Calculated properties

CuRh in Pmmn
functional: r²SCAN
near-Fermi-level density of states (DOS, window half-width ≈ 0.4 eV): 1.026 states/eV per atom

MnZn in Pm-3m
functional: WC
net magnetic moment μ: 1.39 μ_B/atom

Cd3STe2 in Cm
functional: PET-MAD-S 1.6+D3(BJ) (machine-learned potential)
average volume per atom: 31.1 Å³ per atom

CaMg2Bi2 in P-3m1
functional: WC
CBM effective mass: 0.04 m_0

Na3O4V in I-42m, at 4 GPa
functional: PBEsol
average volume per atom: 13.9 Å³ per atom

ZrTi3Si4 in Pm, at 8 GPa
functional: PBE
calculated E_gap: 0.00 eV

Pd2Si in Fm-3m
functional: r²SCAN
lowest q = 0 optical phonon frequency ν_opt (minus sign if imaginary): 188.1 1/cm

Ge4Li9 in P63/mmc
functional: PBE
near-Fermi-level density of states (DOS, window half-width ≈ 0.4 eV): 0.206 states/eV per atom

AgMgTiTl in F-43m
functional: PBE
calculated E_gap: 0.00 eV

HfGeO4 in Cmmm
functional: r²SCAN
formation energy: -2.81 eV per atom

O5SbTa in I4mm
functional: LDA
CBM effective mass: 0.94 m_0

O6Pb2TiZr in Pmm2
functional: LDA
calculated direct band gap: 2.252 eV

Ga3N4Ti in Pm-3m
functional: GFN1-xTB (tight binding)
lowest q = 0 optical phonon frequency ν_opt (minus sign if imaginary): -184.3 1/cm

NiPtRu2Si4 in Pm
functional: r²SCAN
Ru-site bond length averaged over the 10 nearest neighbours: 2.620 Å

Al2InSb3 in P3m1, at 4.5 GPa
functional: GW (G0W0 from LDA)
calculated E_gap: 1.10 eV

AuPb2Sn2 in Ccc2
functional: PBEsol
formation energy: -0.07 eV per atom

TiO2 in P6222
functional: WC
CBM effective mass: 1.17 m_0
experimental value: TiO2 (anatase, I41/amd): electron mass = 1 m_e (single crystal)

AlB2N3 in P3m1
functional: PBE+D3(BJ)
remark: doubtful
formation energy: -0.56 eV per atom

CsSb2Se6 in Fd-3m
functional: r²SCAN
near-Fermi-level density of states (DOS, window half-width ≈ 0.4 eV): 0.489 states/eV per atom

CGe2SnZr2 in I-4m2
functional: PBE
average volume per atom: 24.2 Å³ per atom

AlB2 in P6/mmm, +2.25% biaxial strain in the (10-10) plane
functional: PET-OMAD-S (machine-learned potential)
remark: without LO-TO splitting
maximum zone-center phonon frequency (no LO-TO splitting): 946 1/cm
experimental value: unstrained AlB2 (hexagonal AlB2-type, P6/mmm): highest zone-centre phonon = 980 cm⁻¹ (Raman scattering)

Fe4Mn in R-3m, at 4.5 GPa
functional: LDA
net magnetic moment μ: 0.00 μ_B/atom

C2N3Nb2W3 in P-6m2, (0001) in-plane biaxial strain of +1%
functional: PBE
near-Fermi-level density of states (DOS, window half-width ≈ 0.2 eV): 0.269 states/eV per atom
E_strain: 4.971 meV per atom
⟨σ∥⟩ (tension positive): 7.427 GPa

high quartz (O2Si), +1% axial strain along [0001] at fixed cross-section
functional: CHGNet 0.3.0 (machine-learned potential)
E_strain: 0.777 meV per atom
uniaxial stress σ (positive in tension): 1.853 GPa